Simulation summary

PBE predicts that Fe3 Si1 (space group No. 221) has a lattice constant a of 3.576 Å, a density of 7.102 g/cm³ and a mean distance to the nearest neighbour of 2.529 Å. Measurements on Fe3 Si1 (Fm-3m) find a density of 7.191 g/cm³ (single crystal, 293 K).
PBEsol predicts that MgZn6O7 (space group R3m) (+3% biaxial strain in the (0001) plane, other dimensions held) has a mean distance to the nearest neighbour of 2.004 Å, a shortest distance from Mg to its first shell of neighbours of 2.010 Å and a longest distance from Mg to its first shell of neighbours of 2.010 Å.
SevenNet-0 (machine-learned potential) predicts that O3 Ru1 V1 (space group No. 161) (remark: not the ground state; doubtful: it relaxed to a cell whose proportions differ from the given one's by over 8%) has a lowest optical phonon at the zone centre (negative if imaginary) of 119.3 cm⁻¹.
PBE predicts that N2 Ta1 V1 (space group No. 174) (+1% biaxial strain in the (0001) plane) has a strain normal to the (0001) plane of -0.423 %.
PBE predicts that Co6 Ga1 Hf1 Zn5 (space group No. 187) has a formation energy of -0.09 eV per atom.
MACE-MPA-0 (machine-learned potential) gives SnO2 (space group P3221) a volume of 19.4 Å³ per atom. When SnO2 (P42/mnm) is measured, the volume is 11.91 Å³/atom (diffraction).
PBEsol gives Al3 Ga3 In2 N8 (space group No. 6) (+1% biaxial strain in the (100) plane) a volume of 12.1 Å³ per atom.
r2SCAN gives Ga1 In2 S2 Te2 (space group No. 6) a density of states within about 0.4 eV of the Fermi level of 0.255 states/eV per atom.
PBE+D3(BJ) predicts that ordered WS1.75Se0.25 (space group No. 6) (-1.6% biaxial strain in the (001) plane) has a volume of 17.3 Å³ per atom.
PBE predicts that Ga1 In2 N3 (space group No. 9) has a lattice constant a of 10.38 Å, a lattice constant b of 6.001 Å, a lattice constant c of 6.549 Å, a density of 6.516 g/cm³, a mean distance to the nearest neighbour of 2.037 Å and a β of the conventional cell of 121.5 °.
PBE predicts that Li1 Na1 O4 Ta2 (space group No. 164) (+1.6% biaxial strain in the (0001) plane, other dimensions held) has a calculated band gap of 1.20 eV.
PBEsol predicts that Hg6 S2 Se1 Te3 (space group No. 157) (-0.75% biaxial strain in the (10-10) plane) has a volume of 30.2 Å³ per atom.
r²SCAN+D3(BJ)-ATM gives CdTe5 (space group Pmna) (+1% uniaxial strain along [010], other dimensions held) a density of states within about 0.4 eV of the Fermi level of 0.482 states/eV per atom.
PW91 gives Mg4 S2 Se1 Te1 (space group No. 8) (remark: doubtful) a hole mass (harmonic mean over directions) of 0.656 m_e.
revPBE gives Fe3PdN (space group Pm-3m) a density of states within about 0.2 eV of the Fermi level of 0.789 states/eV per atom, a spin polarisation near the Fermi level of -73.74 % and a largest spin moment on one atom of 2.692 μB.
PBE gives Hf2ZrO6 (space group P-3m1) a mean electron effective mass of 1.00 electron masses.